Measurements on ZnTe (F-43m) find a volume of 28.22 Å³/atom (diffraction). Within GGA-PBEsol, zinc telluride [R3m] is found to have a V/N of 28.0 Å³/atom.

In the lab, TaC (Fm-3m) shows a volume of 11.04 Å³/atom (diffraction). Within GGA-PBE, rock-salt tantalum monocarbide [Fm$\bar{3}$m] is found to have a V/N of 11.2 Å³/atom.

Al2Se2ClBr [Pmm2] (+1.2% biaxial strain in the (001) plane) was studied in PBE+D3(BJ), where its V/N equals 22.9 Å³/atom.

Within GGA-PBEsol, ordered Hf$_{0.25}$Zr$_{0.75}$O$_2$ [P$\bar{4}$2m] is found to have a V/N of 11.0 Å³/atom.

In experiments on Fe2PO5 (I41/amd), the volume is 11.08 Å³/atom (293 K, diffraction). Within r²SCAN, beta-Fe2PO5 [I41/amd] is found to have a V/N of 11.1 Å³/atom.

Within PET-OMAD-S (machine-learned potential), CaHfO$_8$Ta$_2$ [P2] (under uniaxial strain of -1.6% in the [001] direction) is found to have a V/N of 12.2 Å³/atom.

Within PET-OMAD-S (machine-learned potential), CsLaS$_2$ [R$\bar{3}$m] is found to have a V/N of 31.4 Å³/atom.

As measured, PbS (Fm-3m) has a volume of 26.15 Å³/atom (diffraction). Within r²SCAN, galena (lead(II) sulfide) [Fm$\bar{3}$m] is found to have a V/N of 26.6 Å³/atom.

Within MACE-MPA-0 (machine-learned potential), AlCuO$_6$Ti$_2$ [R3] (biaxially strained by -1.2% in the (0001) plane) is found to have a V/N of 10.0 Å³/atom.

AsGaInSb [P3m1] (biaxially strained by -0.75% in the (0001) plane) was studied in r²SCAN, where its V/N equals 28.4 Å³/atom.

dimolybdenum carbide [Pbcn] (biaxially strained by -0.5% in the (001) plane) was studied in MACE-MPA-0 (machine-learned potential), where its V/N equals 12.3 Å³/atom.

Co$_2$Mn [P$\bar{3}$m1] (P = 7.5 GPa) was studied in GGA-PBEsol, where its V/N equals 9.8 Å³/atom.